Relaxed structures from a DFT study of Mo on Zn's site in ZnO (P63mc)

They can include metastable forms and reference structures, such as a clean host or a free molecule. Learned potentials proposed many of the starting structures, and made any amorphous part.

A periodic cell (MoO36Zn35, charge +4), relaxed in r2SCAN with forces of up to 0.54 eV/Å left:
72
Lattice="9.7064 0 0 4.8532 8.406 0 0 0 10.4233" pbc="T T T"
Zn 3.36 1.939 0.044
Zn 6.319 1.939 0.044
Zn 7.942 4.761 0.047
Zn 11.435 4.756 0.046
Zn 6.469 7.32 0.045
Zn 12.913 7.329 0.043
O 9.683 1.869 1.638
O 4.827 4.671 1.93
O 3.213 1.88 1.972
O 6.441 1.881 1.977
O 8.051 4.664 1.974
O 11.311 4.662 1.974
O 6.44 7.463 1.973
O 9.683 7.47 1.955
O 12.924 7.46 1.976
Zn 7.912 0.845 2.632
Zn 1.737 0.85 2.628
Zn 4.825 0.913 2.619
Zn 3.24 3.75 2.629
Zn 6.412 3.752 2.629
Zn 9.68 3.898 2.628
Zn 4.827 6.503 2.627
Zn 8.082 6.543 2.625
Zn 11.281 6.54 2.625
O 1.6 0.934 4.582
O 4.84 0.929 4.572
O 8.069 0.933 4.583
O 3.224 3.734 4.579
O 6.455 3.74 4.579
O 9.69 3.743 4.582
O 4.842 6.538 4.578
O 8.08 6.541 4.576
O 11.307 6.54 4.577
Zn 9.687 1.873 4.863
Zn 3.262 1.887 5.196
Zn 6.417 1.894 5.195
Zn 4.84 4.672 5.208
Zn 8.038 4.694 5.199
Zn 11.353 4.691 5.197
Zn 6.461 7.429 5.196
Zn 12.933 7.426 5.195
Zn 9.694 7.475 5.204
O 3.204 1.869 7.181
O 6.452 1.872 7.181
O 4.828 4.667 7.178
O 8.062 4.655 7.186
O 11.302 4.654 7.182
O 6.438 7.469 7.184
O 9.683 7.467 7.171
O 12.925 7.466 7.181
Zn 1.638 0.903 7.622
Zn 8.02 0.902 7.607
Zn 9.683 3.782 7.63
Zn 4.828 0.915 7.765
Zn 3.227 3.739 7.78
Zn 6.427 3.74 7.783
Zn 4.826 6.516 7.782
Zn 8.077 6.538 7.768
Zn 11.286 6.536 7.769
O 9.68 1.86 7.997
O 4.837 0.926 9.754
O 3.204 3.73 9.764
O 6.467 3.733 9.767
O 8.085 6.546 9.754
O 11.298 6.542 9.757
O 4.837 6.562 9.767
O 1.525 0.991 9.96
O 8.125 0.974 9.96
O 9.695 3.644 9.957
Mo 9.67 1.86 10.238
Zn 4.835 4.677 10.391
Zn 9.694 7.475 10.419

A periodic cell (MoO70Zn69, charge +4), relaxed in r2SCAN:
140
Lattice="9.7064 5.604 -5.2116 3.2355 11.208 5.2116 11.3242 -2.802 5.2116" pbc="T T T"
O 9.703 7.474 -3.584
O 8.101 4.676 -3.245
O 11.31 4.676 -3.236
Zn 6.461 3.722 -2.598
Zn 9.701 3.73 -2.569
Zn 7.958 6.464 -2.552
Zn 11.448 6.47 -2.549
O 16.162 3.729 -0.656
O 6.472 3.742 -0.636
O 9.699 3.757 -0.613
O 12.928 3.754 -0.631
O 8.101 6.545 -0.644
O 14.544 6.546 -0.621
O 11.309 6.553 -0.64
O 9.712 9.32 -0.639
O 12.946 9.343 -0.572
O 11.323 12.124 -0.622
O 1.546 0.98 -0.482
O 19.482 3.776 -0.485
Zn 6.484 1.881 -0.001
Zn 9.67 1.897 -0.015
Zn 12.984 1.901 -0.018
Zn 4.879 4.684 0.007
Zn 8.078 4.672 0.025
Zn 11.319 4.679 0.016
Zn 14.539 4.683 -0.008
Zn 17.621 4.742 0.041
Zn 6.467 7.461 0.024
Zn 9.703 7.47 0.032
Zn 12.934 7.473 0.04
Zn 16.139 7.49 0.01
Zn 8.094 10.265 0.015
Zn 11.321 10.267 0.04
Zn 12.939 13.033 0.009
Zn 3.414 1.945 0.063
Zn 14.557 10.273 0.084
O 4.838 -0.913 1.972
O 3.225 1.887 1.988
O 6.455 1.889 1.974
O 9.695 1.861 1.985
O 12.962 1.869 1.981
O 16.2 1.881 1.958
O 1.628 4.651 1.988
O 4.837 4.66 1.975
O 8.071 4.666 1.987
O 11.32 4.662 1.979
O 14.568 4.668 1.964
O 17.803 4.677 1.969
O 6.457 7.46 1.986
O 9.694 7.466 1.984
O 12.929 7.456 2.007
O 16.185 7.455 1.983
O 19.409 7.458 1.977
O 8.079 10.275 1.978
O 11.302 10.274 2.006
O 17.803 10.27 1.977
O 9.708 13.085 1.963
O 12.93 13.094 1.983
O 16.177 13.088 1.977
O 14.55 10.271 2.101
Zn 11.332 0.983 2.377
Zn 4.873 0.938 2.625
Zn 8.056 0.955 2.586
Zn 14.598 0.955 2.587
Zn 16.158 3.733 2.615
Zn 6.454 3.753 2.636
Zn 9.694 3.754 2.59
Zn 12.946 3.761 2.592
Zn 4.859 6.515 2.635
Zn 8.078 6.533 2.61
Zn 11.3 6.525 2.613
Zn 14.557 6.529 2.604
Zn 17.785 6.537 2.643
Zn 6.48 9.321 2.589
Zn 9.683 9.327 2.613
Zn 12.886 9.31 2.611
Zn 16.217 9.313 2.586
Zn 19.414 9.362 2.616
Zn 8.112 12.134 2.591
Zn 11.315 12.146 2.604
Zn 17.795 12.143 2.589
Zn 14.556 12.193 2.587
Zn 16.197 14.936 2.616
Zn 3.258 3.749 2.681
Zn 21.031 6.682 2.664
O 8.085 0.934 4.572
O 14.553 0.929 4.568
O 6.457 3.745 4.616
O 9.707 3.743 4.569
O 12.938 3.747 4.57
O 16.182 3.732 4.577
O 4.855 6.522 4.615
O 8.09 6.539 4.581
O 11.312 6.529 4.587
O 14.564 6.53 4.581
O 17.81 6.521 4.598
O 3.233 9.335 4.57
O 6.476 9.337 4.568
O 9.693 9.334 4.586
O 16.207 9.325 4.63
O 19.422 9.319 4.58
O 8.097 12.133 4.569
O 11.32 12.15 4.581
O 17.796 12.143 4.571
O 21.016 12.133 4.556
O 14.561 12.176 4.631
O 11.327 0.85 4.726
O 12.923 9.329 4.653
Zn 14.568 10.279 4.775
Mo 11.321 -0.935 5.012
Zn 8.077 4.692 5.208
Zn 11.319 4.675 5.21
Zn 14.577 4.675 5.211
Zn 12.934 7.419 5.185
Zn 16.185 7.425 5.195
Zn 6.484 7.452 5.208
Zn 9.7 7.468 5.206
Zn 21.032 10.249 5.203
Zn 8.089 10.266 5.209
Zn 11.274 10.294 5.186
Zn 17.845 10.294 5.192
Zn 19.407 13.073 5.194
Zn 9.555 1.976 5.261
Zn 13.1 1.983 5.275
Zn 4.869 10.088 5.259
Zn 22.624 12.888 5.251
O 11.334 4.647 7.185
O 14.569 4.646 7.186
O 9.705 7.472 7.184
O 12.951 7.458 7.191
O 16.165 7.467 7.195
O 11.316 10.292 7.193
O 17.805 10.291 7.192
Zn 12.896 9.315 7.58
Zn 16.222 9.324 7.583
Zn 12.955 3.751 7.836
Zn 11.305 6.519 7.786
Zn 14.561 6.5 7.795
Zn 9.681 9.334 7.787
O 14.557 10.273 7.961

A periodic cell (MoO36Zn35, charge +2, atomic moments summing to 1.9 μB), relaxed in r2SCAN with forces of up to 0.36 eV/Å left:
72
Lattice="9.7064 0 0 4.8532 8.406 0 0 0 10.4233" pbc="T T T"
Zn 3.303 1.907 0.05
Zn 6.474 7.382 0.048
Zn 6.36 1.903 0.052
Zn 8.001 4.74 0.05
Zn 11.381 4.734 0.052
Zn 12.906 7.376 0.05
O 9.682 1.862 1.783
O 4.83 4.668 1.95
O 3.214 1.87 1.994
O 6.442 1.869 1.998
O 8.057 4.667 1.994
O 11.309 4.664 1.996
O 6.448 7.457 1.993
O 9.685 7.468 1.953
O 12.919 7.457 1.996
Zn 1.599 0.919 2.547
Zn 9.68 3.737 2.549
Zn 4.825 0.912 2.618
Zn 8.055 0.919 2.552
Zn 3.23 3.74 2.623
Zn 6.427 3.74 2.623
Zn 4.828 6.515 2.621
Zn 8.083 6.54 2.622
Zn 11.283 6.536 2.622
O 1.591 0.939 4.559
O 4.836 0.929 4.58
O 8.072 0.938 4.564
O 3.224 3.739 4.585
O 6.45 3.741 4.585
O 9.685 3.738 4.561
O 4.84 6.535 4.584
O 8.081 6.547 4.584
O 11.306 6.542 4.584
Zn 9.684 1.874 4.94
Zn 3.235 1.878 5.185
Zn 6.434 1.883 5.188
Zn 4.839 4.673 5.222
Zn 8.052 4.688 5.188
Zn 11.327 4.682 5.186
Zn 6.458 7.456 5.188
Zn 9.696 7.476 5.211
Zn 12.93 7.452 5.188
O 3.22 1.873 7.167
O 6.444 1.874 7.17
O 4.831 4.666 7.198
O 8.051 4.666 7.17
O 11.312 4.665 7.168
O 6.441 7.459 7.171
O 9.687 7.467 7.184
O 12.928 7.462 7.171
Zn 1.68 0.883 7.734
Zn 7.988 0.888 7.732
Zn 9.681 3.833 7.734
Zn 4.831 0.925 7.784
Zn 3.218 3.733 7.803
Zn 6.439 3.732 7.809
Zn 4.829 6.524 7.807
Zn 8.069 6.535 7.78
Zn 11.301 6.534 7.783
O 9.69 1.869 7.863
O 4.83 0.933 9.766
O 3.205 3.733 9.785
O 6.468 3.732 9.792
O 8.079 6.546 9.761
O 11.3 6.54 9.764
O 4.837 6.559 9.789
O 1.637 0.919 9.858
O 8.012 0.903 9.858
O 9.692 3.785 9.855
Mo 9.667 1.865 10.087
Zn 4.836 4.676 10.407
Zn 9.691 7.476 10.413

A periodic cell (MoO70Zn69, charge +2, atomic moments summing to 1.9 μB), relaxed in r2SCAN:
140
Lattice="9.7064 5.604 -5.2116 3.2355 11.208 5.2116 11.3242 -2.802 5.2116" pbc="T T T"
O 9.703 7.471 -3.482
O 8.092 4.672 -3.226
O 11.314 4.674 -3.226
Zn 6.466 3.736 -2.599
Zn 9.703 3.736 -2.583
Zn 8.103 6.547 -2.646
Zn 11.306 6.551 -2.648
O 8.108 6.549 -0.681
O 11.308 6.553 -0.681
O 9.711 9.319 -0.679
O 1.648 0.911 -0.572
O 6.465 3.738 -0.63
O 9.699 3.748 -0.618
O 12.929 3.747 -0.624
O 16.159 3.729 -0.649
O 19.371 3.713 -0.582
O 14.555 6.541 -0.629
O 12.954 9.347 -0.591
O 11.326 12.136 -0.63
Zn 3.329 1.902 0.049
Zn 6.479 1.876 -0.001
Zn 9.675 1.89 -0.008
Zn 12.966 1.892 -0.002
Zn 4.861 4.674 0.006
Zn 8.076 4.691 -0.015
Zn 11.314 4.697 -0.011
Zn 14.544 4.68 -0.005
Zn 17.688 4.694 0.043
Zn 6.483 7.449 -0.015
Zn 9.708 7.472 0.006
Zn 12.927 7.466 -0.015
Zn 16.157 7.481 -0.001
Zn 8.106 10.251 -0.01
Zn 11.311 10.264 -0.014
Zn 14.568 10.279 0.046
Zn 12.941 13.055 -0.002
O 4.838 -0.923 1.967
O 3.228 1.882 1.994
O 6.46 1.876 1.977
O 9.684 1.875 1.977
O 12.962 1.881 1.98
O 16.185 1.872 1.964
O 1.625 4.657 1.994
O 4.845 4.666 1.978
O 8.074 4.674 1.962
O 11.325 4.672 1.965
O 14.57 4.672 1.969
O 17.797 4.672 1.987
O 6.467 7.458 1.961
O 9.7 7.469 1.97
O 12.934 7.464 1.97
O 16.184 7.469 1.981
O 19.411 7.461 1.988
O 8.09 10.275 1.966
O 11.313 10.273 1.971
O 14.565 10.278 2.05
O 17.808 10.27 1.979
O 9.713 13.085 1.969
O 12.942 13.085 1.98
O 16.179 13.09 1.979
Zn 11.325 1.034 2.518
Zn 4.851 0.937 2.609
Zn 8.065 0.943 2.606
Zn 14.58 0.945 2.604
Zn 6.464 3.744 2.612
Zn 16.174 3.731 2.613
Zn 9.695 3.762 2.579
Zn 12.948 3.763 2.598
Zn 4.857 6.528 2.611
Zn 8.081 6.534 2.601
Zn 11.314 6.536 2.601
Zn 14.557 6.538 2.592
Zn 17.792 6.535 2.629
Zn 21.033 6.516 2.565
Zn 6.487 9.318 2.578
Zn 9.7 9.333 2.601
Zn 12.913 9.324 2.577
Zn 16.211 9.326 2.597
Zn 19.422 9.334 2.619
Zn 8.115 12.135 2.597
Zn 11.322 12.142 2.593
Zn 17.793 12.141 2.596
Zn 14.563 12.179 2.597
Zn 16.177 14.955 2.618
Zn 3.25 3.745 2.653
O 8.091 0.925 4.586
O 14.547 0.926 4.581
O 11.319 0.975 4.638
O 6.467 3.742 4.596
O 9.702 3.747 4.561
O 12.941 3.744 4.576
O 16.176 3.729 4.582
O 4.856 6.532 4.595
O 8.088 6.538 4.576
O 11.314 6.533 4.576
O 14.56 6.534 4.571
O 17.802 6.525 4.594
O 3.227 9.346 4.584
O 6.476 9.331 4.56
O 9.697 9.334 4.576
O 12.928 9.332 4.609
O 16.19 9.33 4.624
O 19.417 9.323 4.588
O 8.095 12.137 4.576
O 11.321 12.145 4.572
O 17.788 12.138 4.576
O 21.015 12.13 4.562
O 14.557 12.158 4.625
Mo 11.317 -0.935 4.859
Zn 14.559 10.273 4.922
Zn 8.082 4.683 5.208
Zn 11.318 4.671 5.205
Zn 14.571 4.673 5.211
Zn 12.936 7.436 5.187
Zn 16.18 7.434 5.204
Zn 6.478 7.461 5.207
Zn 9.7 7.468 5.203
Zn 8.085 10.268 5.204
Zn 11.289 10.288 5.187
Zn 17.828 10.283 5.209
Zn 21.033 10.255 5.206
Zn 19.405 13.072 5.2
Zn 9.618 1.944 5.255
Zn 13.019 1.933 5.26
Zn 4.873 10.159 5.253
Zn 22.615 12.972 5.253
O 11.326 4.652 7.179
O 14.561 4.658 7.188
O 9.704 7.472 7.181
O 12.942 7.45 7.177
O 16.172 7.452 7.188
O 11.304 10.287 7.177
O 17.815 10.286 7.191
Zn 12.856 9.293 7.72
Zn 16.263 9.293 7.73
Zn 12.944 3.733 7.82
Zn 11.308 6.516 7.793
Zn 14.556 6.515 7.816
Zn 9.679 9.338 7.794
O 14.559 10.275 7.835
